Simulation summary

SiGeO4 [I-4], 1 + 1 superlattice / rigid-ion Morse (force field) (remark: doubtful) / average volume per atom 19 Å³/atom
Mn3Te4 (manganese telluride) [R-3m] / rVV10 / enthalpy of formation 0.0 eV per atom
BaPd2As2 (barium palladium arsenide) [P4/mmm] / DFT-PBEsol / calculated electronic band gap 0.0 eV; vs measured: band gap = 0 eV (a metal, no gap)
Na2CdGeS4 [I-42m] / MACE-MPA-0 (machine-learned potential) / enthalpy of formation -0.8 eV per atom
MgCuAl [Imma], at 10 GPa / PET-OMAD-S (machine-learned potential) (remark: without LO-TO splitting) / top zone-centre optical mode 508 cm^-1
KCaSb [P4/nmm] / PET-MAD-S 1.6 (machine-learned potential) / GH 10.98 GPa / VRH-averaged elastic modulus E 27.76 GPa / C11 41.95 GPa / C12 2.13 GPa / C13 14.09 GPa / C33 31.78 GPa
Sr4Au2AsP [P2/m] / r²SCAN+D3(BJ)-ATM (remark: doubtful) / electron band mass 0.25 mₑ
intermetallic Ba2NiLi [R3m] / DFT (r2SCAN) / enthalpy of formation 0.1 eV per atom
Ir2Ni2GeSi [P4mm] / hybrid DFT (HSE06) / enthalpy of formation -0.4 eV per atom
TiIrP [F-43m], at 2 GPa / vdW-DF-cx (remark: without LO-TO splitting) / top zone-centre optical mode 298 cm^-1
NaLaHf2O6 (sodium lanthanum hafnium oxide) [R3] / DFT-PBEsol / average volume per atom 13 Å³/atom
MgHg3ZnTe5 (magnesium mercury zinc telluride) [R3m], under an applied pressure of 1.5 GPa / hybrid DFT (HSE06) / calculated electronic band gap 0.7 eV
Sr3Lu4O9 (strontium lutetium oxide) [R32] / HISS+SOC / calculated smallest valence-to-conduction band gap at the same k-point 5.462 eV
CaPdNiP2 (calcium palladium nickel phosphide) [I-4m2] / hybrid DFT (HSE06) / lowest zone-center optical phonon frequency (negative if imaginary) 106.6 cm^-1
Ti6N (titanium nitride) [P-31m] / r²SCAN+rVV10 (remark: doubtful: it includes the strain energy of another functional's geometry) / enthalpy of formation -0.6 eV per atom
intermetallic ZrZnGa [F-43m] / DFT-PBEsol / lowest zone-center optical phonon frequency (negative if imaginary) 178.2 cm^-1
Ca3Zn3S4Te2 [P3m1] / DFT (r2SCAN) / crystallographic density Dx 3.485 g cm⁻³ / mean nearest-neighbour distance 2.535 Å / lattice parameter a 4.171 Å / cell length c 22.13 Å / average Ca-site bond length (4 nearest neighbors) 2.830 Å
Ga2Al2As2PSb [P2] / PET-OMAD-S (machine-learned potential) / average volume per atom 24 Å³/atom
Zr4Ta4HgAu3 [I4mm] / MACE-MPA-0 (machine-learned potential) / bulk modulus B 139 GPa
intermetallic CaLaIr [P3m1] / TPSS / average volume per atom 33 Å³/atom
RbK3Na4S4 [I4mm], +3.6% shear strain between [100] and [001] / hybrid DFT (HSE06) / calculated smallest valence-to-conduction band gap at the same k-point 3.521 eV
RbTaF3 [Pm-3m], -2.25% biaxial strain in the (001) plane, other dimensions held / PET-OMAD-S (machine-learned potential) / lowest zone-center optical phonon frequency (negative if imaginary) 89.03 cm^-1
Ga5N3As2 [R3m], under an applied pressure of 7.5 GPa / hybrid DFT (HSE06) / calculated electronic band gap 0.0 eV
Mn2CdHgS3Se [Pm] / DFT (r2SCAN) (remark: not the ground state; without LO-TO splitting) / top zone-centre optical mode 291 cm^-1
LuCo2Ge2 (lutetium cobalt germanide) [Fmmm] / hybrid DFT (HSE06) / average volume per atom 15 Å³/atom
Cu2HgZrSe2Te2 [Fmm2], +1% (100) biaxial strain / DFT (r2SCAN) / average volume per atom 28 Å³/atom
As4Te4SeS [P2/m] / rVV10 / average volume per atom 27 Å³/atom
YTeBr [P4/nmm] / PET-OMat-S+D3(BJ) (machine-learned potential) / enthalpy of formation -1.7 eV per atom
ordered NbW0.5Mo4.5 [Immm] / DFT (r2SCAN) / calculated electronic band gap 0.0 eV
Sr2Fe2OS2H2 [I4/mmm] / DFT (r2SCAN) (remark: without LO-TO splitting) / top zone-centre optical mode 955 cm^-1
intermetallic TaNi5 [Cmmm], -2.25% (001) biaxial strain / DFT (r2SCAN) / longest Ta bond length in the first coordination shell 2.565 Å / strain perpendicular to the (001) plane 2.630 %
intermetallic ZrCu2Ga [P4/mmm] / hybrid DFT (HSE06) / calculated electronic band gap 0.0 eV